[PBEsol+SOC] SnFCl (P4/nmm): calculated lowest direct bandgap = 2.694 eV
[CAM-B3LYP] titanium tin platinum sulfide TiSnPtS6 (P3m1): calculated lowest direct bandgap = 3.753 eV
[HSE06] lead monotelluride (PbTe) (P63/mmc), +1.6% [11-20] uniaxial strain: calculated lowest direct bandgap = 0.470 eV, strain-induced change in total energy = 1.041 meV/atom, σ_uniaxial (tensile > 0) = 0.599 GPa; vs experiment: unstrained PbTe (rocksalt, Fm-3m): smallest direct gap = 0.32 eV (300 K, direct)
[r2SCAN] rubidium auride (RbAu) (Fm-3m), lattice fixed to that of CsAu: calculated lowest direct bandgap = 2.671 eV
[r2SCAN] NaAuBaTeSe (P2): calculated lowest direct bandgap = 2.548 eV
[HSE06] chalcopyrite CGSe (I-42d), under 2 GPa pressure: calculated lowest direct bandgap = 1.483 eV; vs experiment: CuGaSe2 (chalcopyrite, I-42d) at ambient pressure: band gap = 1.67 eV
[RS-DDH] molybdenum(IV) telluride (MoTe2) (P-6m2), +3% biaxial strain in (0001), no Poisson relaxation: calculated lowest direct bandgap = 1.170 eV; vs experiment: unstrained MoTe2 (P63/mmc): smallest direct gap = 1.06 eV (spectroscopic ellipsometry)
[HSE06] magnesium zinc sulfide MgZnS2 (R3m): calculated lowest direct bandgap = 3.659 eV
[DD-r2SCANH] Pb2MgS3 (P-3m1), on the lattice of Pb2CdS3: calculated lowest direct bandgap = 1.647 eV
[HSE06] NaLiS (F-43m): calculated lowest direct bandgap = 4.196 eV
[HISS] cesium sodium palladium oxide CsNaPdO2 (C2/m): calculated lowest direct bandgap = 2.900 eV
[B1WC] sodium lutetium oxide NaLuO2 (P63/mmc), -2% [1-100] uniaxial strain: calculated lowest direct bandgap = 5.080 eV